{"formula": "NiAl7", "sg": "P-6m2", "xc": "LDA", "mean density of states in a window of roughly ±0.2 eV centred on EF [states/eV per atom]": 0.397}
{"formula": "InAu2", "sg": "P63/mmc", "xc": "LDA", "mean density of states in a window of roughly ±0.2 eV centred on EF [states/eV per atom]": 0.272}
{"formula": "C15 Ru2Th", "xc": "r2SCAN", "remark": "doubtful: the average over energy may be far from the value at the Fermi level itself, and can even change the other way", "mean density of states in a window of roughly ±0.2 eV centred on EF [states/eV per atom]": 1.185}
{"formula": "L10 FePt", "sg": "P4/mmm", "case": "at 1.5 GPa", "xc": "WC", "mean density of states in a window of roughly ±0.2 eV centred on EF [states/eV per atom]": 0.672, "mean magnitude of the group velocity on the Fermi surface [10⁵ m/s]": 4.911, "electron spin polarization in an energy window around EF [%]": -44.11, "highest spin magnetic moment among all atomic sites [Bohr magnetons]": 3.004, "measured": "FePt (P4/mmm): ordered moment 2.8 μB (for Fe, by neutron diffraction, on a bulk sample)"}
{"formula": "ordered Ga0.25Al0.75Sb", "sg": "Pmm2", "xc": "PBEsol", "mean density of states in a window of roughly ±0.2 eV centred on EF [states/eV per atom]": 0.614}
{"formula": "rock-salt HfN", "sg": "Fm-3m", "case": "+0.5% biaxial strain in the (001) plane", "xc": "PBEsol", "mean density of states in a window of roughly ±0.2 eV centred on EF [states/eV per atom]": 0.296, "mean magnitude of the group velocity on the Fermi surface [10⁵ m/s]": 11.07, "ΔE vs. the undeformed cell [meV/atom]": 1.244, "avg. in-plane stress (+ = tension) [GPa]": 3.402}
{"formula": "SnAu3", "sg": "P-6m2", "xc": "PBE", "mean density of states in a window of roughly ±0.2 eV centred on EF [states/eV per atom]": 0.315, "mean magnitude of the group velocity on the Fermi surface [10⁵ m/s]": 11.40}
{"formula": "Pb5C3Ge2", "sg": "P3m1", "xc": "SCAN", "mean density of states in a window of roughly ±0.2 eV centred on EF [states/eV per atom]": 0.206}